Simulation summary

cubic KO4I (space group F-43m, no. 216) by PBE+D3 => computed band gap 2.2 eV
HfSiO4 (space group Cmmm), on the lattice of TiSiO4 by HSE => computed band gap 3.4 eV [measured: unstrained HfSiO4 (amorphous): band gap 6.0 eV]
rhombohedral CdPbSSe (space group R3m, no. 160) by HSE => computed band gap 1.9 eV
Sb2SeTe2, freestanding sheet by HSEsol => computed band gap 0.9 eV
GaN, +1.5% biaxial strain in the (11-20) plane by SCAN => computed band gap 2.0 eV [measured: unstrained GaN (wurtzite, P63mc): band gap 3.45 eV (298 K)]
monoclinic ordered InAl0.5Ga0.5O3 (space group Cm, no. 8), +1.6% biaxial strain in the (001) plane by GGA-PBEsol => computed band gap 1.7 eV
tetragonal CuCd2GaS4 (space group I-42m, no. 121), -3.6% biaxial strain in the (100) plane by r²SCAN => computed band gap 1.1 eV
WS2, freestanding sheet, +3.2% uniaxial strain in its plane, at right angles to a shortest lattice vector by HSE06@PBE => computed band gap 2.1 eV
hexagonal W2MoZrS8 (space group P-6m2, no. 187) by rev-vdW-DF2 => computed band gap 0.0 eV
Si2GeSn (space group P3m1), +1.5% uniaxial strain along [11-20] by DFT-LDA => computed band gap 0.0 eV
rock-salt SrTe, -2.4% biaxial strain in the (111) plane by PBE0 => computed band gap 2.9 eV [measured: unstrained SrTe (Fm-3m): smallest direct gap 3.6 eV (optical spectroscopy)]
cubic perovskite AlBiO3, at 2.5 GPa by HSE06+D3(BJ) => computed band gap 2.8 eV